Simulation summary

We ran GGA-PBEsol on 9R Li [R-3m] and found that its bulk elastic modulus is 14 GPa. In experiments on Li (phase not stated), the bulk modulus is 12 GPa (single crystal, 195 K, single-crystal elastic constants).

We ran SevenNet-0 (machine-learned potential) on RuAgRh2 [P3m1] and found that its cell volume per atom is 15.1 Å3/atom.

We ran WC on Sn [Cmce] and found that its N(E) within ~0.4 eV of EF is 0.507 states/eV per atom.

We ran rSCAN on HfPtSi [F-43m] (+0.75% biaxial strain parallel to (111)) and found that its calculated band gap is 1.34 eV.

When α-MoB2 [P6/mmm] is calculated with GGA-PBE, the N(E) within ~0.2 eV of EF is 0.500 states/eV per atom and the ⟨vF⟩ is 6.372 10⁵ m/s.

We ran PBEsol on HSE06 bands+SOC on GaB2N2P [I-4m2] (+2.4% biaxial strain parallel to (001)) and found that its 300 K electron mobility averaged over x, y and z is 151.5 cm²/(V s), its average electron mobility in the strained plane at 300 K is 207.1 cm²/(V s), its μe,⊥(300 K) along the strain-plane normal is 40.48 cm²/(V s), its μh (300 K, directional average) is 118.5 cm²/(V s), its 300 K average hole mobility in the plane of the applied strain is 135.9 cm²/(V s) and its component of the hole mobility tensor normal to the strained plane at 300 K is 83.69 cm²/(V s).

When ScP2 [P6/mmm] is calculated with r²SCAN, the theoretical density is 3.558 g cm⁻³, the average nearest-neighbor distance ⟨dNN⟩ is 2.533 Å, the cell parameter a is 4.049 Å, the lattice constant c is 3.514 Å and the average nearest-neighbor distance at the 3-coordinate P site is 2.338 Å.

When ordered ZnS0.5Te0.5 [P-4m2] (+3.6% biaxial strain parallel to (001)) is calculated with Stillinger-Weber (force field), the cell volume per atom is 24.9 Å3/atom.

We ran GGA-PBEsol on NaCl-type YSb and found that its N(E) within ~0.4 eV of EF is 0.167 states/eV per atom, its polycrystalline shear modulus in the Voigt-Reuss-Hill approximation is 37.13 GPa, its VRH Young's modulus is 93.62 GPa, its second-order elastic constant C11 is 160.9 GPa, its second-order elastic constant C12 is 17.44 GPa and its second-order elastic constant C44 is 23.11 GPa.

When GaB3P4 [P-43m] is calculated with GGA-PBE, the bulk elastic modulus is 131 GPa.

We ran PBEsol on HSE06 bands+SOC on wurtzite BP (+0.8% biaxial strain parallel to (11-20)) and found that its component of the hole mobility tensor normal to the strained plane at 300 K is 4925 cm²/(V s). In the lab, unstrained BP (F-43m) shows a hole mobility of 70 cm²/(V s) (300 K).

We ran r²SCAN on Pd [Fm-3m] and found that its electron-phonon coupling constant λ is 0.393 and its electron mean free path at 300 K is 7.833 nm.

When zinc-blende HgSe is calculated with GGA-PBEsol, the polycrystalline shear modulus in the Voigt-Reuss-Hill approximation is 14.20 GPa, the VRH Young's modulus is 39.01 GPa, the second-order elastic constant C11 is 61.34 GPa, the second-order elastic constant C12 is 46.65 GPa, the second-order elastic constant C44 is 22.02 GPa and the ω_max(Γ) of the simulation cell is 166.2 cm^-1. In the lab, it shows a shear modulus of 14.8 GPa (isotropic average of measured elastic constants), a C11 of 69 GPa (0 K, 10 MHz ultrasonic pulse-echo), a C12 of 46.4 GPa (ultrasonic) and a C44 of 23 GPa (single crystal).

When wurtzite ZnS [P63mc] ((0001) plane strained biaxially by -3%, remaining dimensions unchanged) is calculated with GGA-PBE, the orientationally averaged effective hole mass (harmonic average) is 0.456 mₑ. Measurements on unstrained ZnS (P63mc) find a hole mass of 1.4 m_e (along c, top).

We ran DFT-LDA on RbAuTe [P63/mmc] and found that its ΔEf is -0.66 eV atom⁻¹.

We ran GGA-PBEsol on B2AsSb [R3m] (at 2 GPa) and found that its volumetric change is -1.606 %.